Simulation summary

* triclinic HoS<sub>2</sub> (space group P-1): r²SCAN bulk modulus 47 GPa
* orthorhombic BaPb<sub>3</sub>Fe<sub>2</sub>Nb<sub>2</sub>O<sub>12</sub> (space group Aem2): r2SCAN+U bulk modulus 124 GPa
* rhombohedral ordered Hf<sub>0.5</sub>Ti<sub>0.5</sub>N (space group R-3m): r²SCAN bulk modulus 274 GPa
* monoclinic La<sub>8</sub>As<sub>2</sub>O<sub>8</sub>Se (space group C2/m): r2SCAN+rVV10 bulk modulus 68 GPa
* Cr12O17S (space group C2): r2SCAN+U bulk modulus 218 GPa
* tetragonal Zn<sub>2</sub>AsCl (space group I-42d): r2SCAN+rVV10 bulk modulus 45 GPa
* BaFe2Ge2 (space group I4/mmm): r²SCAN bulk modulus 52 GPa
* hexagonal TiTa<sub>2</sub>N<sub>3</sub> (space group P6<sub>3</sub>/mmc): r²SCAN bulk modulus 329 GPa
* triclinic Ni<sub>9</sub>O<sub>14</sub> (space group P-1): r2SCAN+U bulk modulus 135 GPa
* cubic Cu<sub>7</sub>Ag (space group Fm-3m): r²SCAN bulk modulus 152 GPa
* Ga3N2O2F11 (space group P21/c): r2SCAN+rVV10 bulk modulus 53 GPa
* cubic Nb<sub>6</sub>InSb (space group Pm-3): r²SCAN bulk modulus 169 GPa
* alpha-vanadium oxysulfate: r2SCAN+U bulk modulus 56 GPa
* cubic magnesium tungsten oxide (space group F-43m): r2SCAN+U bulk modulus 58 GPa; vs lab value: MgWO4 (wolframite, P2/c): bulk modulus = 160 GPa (powder, high-pressure x-ray diffraction)
* cubic nickel beryllide (space group Pm-3m): r²SCAN bulk modulus 200 GPa
* hexagonal Y<sub>5</sub>As<sub>3</sub> (space group P6<sub>3</sub>/mcm): r²SCAN bulk modulus 80 GPa
* rhombohedral LuYAsTe (space group R3m): r2SCAN+rVV10 bulk modulus 77 GPa
* orthorhombic LuBiO<sub>4</sub> (space group Cmmm): r²SCAN bulk modulus 158 GPa
* trigonal BiScCl<sub>6</sub> (space group P-31c): r²SCAN bulk modulus 8 GPa
* orthorhombic tungsten monoboride (space group Cmcm): r²SCAN bulk modulus 354 GPa; vs lab value: WB (I41/amd): bulk modulus = 381 GPa (powder, radial X-ray diffraction in a diamond anvil cell to 36 GPa)
* orthorhombic Co<sub>2</sub>CdIn<sub>5</sub> (space group Cccm): r²SCAN bulk modulus 62 GPa
* SmRhBi (space group Pnma): r²SCAN bulk modulus 103 GPa
* rhombohedral Ta<sub>2</sub>V<sub>4</sub>O<sub>9</sub> (space group R-3c): r2SCAN+U bulk modulus 201 GPa
* tetragonal Zr<sub>2</sub>Co (space group I4/mcm): r²SCAN bulk modulus 108 GPa; vs lab value: bulk modulus = 100 GPa (tetragonal CuAl2-type, 303 K, high-pressure synchrotron XRD)
* hexagonal Rh<sub>6</sub>Sn<sub>5</sub>Bi (space group P-6): r²SCAN bulk modulus 140 GPa
* cubic CaY<sub>6</sub>O<sub>6</sub>N<sub>2</sub> (space group Fm-3m): r²SCAN bulk modulus 150 GPa
* ZnBe4Se5 (space group R3m): r2SCAN+rVV10 bulk modulus 78 GPa
* tetragonal TaSiTe (space group P4/nmm): r2SCAN+D4 bulk modulus 54 GPa
* monoclinic LiYMgWN<sub>4</sub> (space group Pc): PBEsol bulk modulus 101 GPa
* ordered Cd0.5Zn1.5Ni2PdPtO8 (space group No. 25): r2SCAN+U bulk modulus 172 GPa
* orthorhombic BaOs<sub>2</sub>Si<sub>2</sub> (space group Fddd): r²SCAN bulk modulus 131 GPa
* tetragonal Hf<sub>4</sub>MoN<sub>2</sub> (space group I4/mmm): PBEsol bulk modulus 202 GPa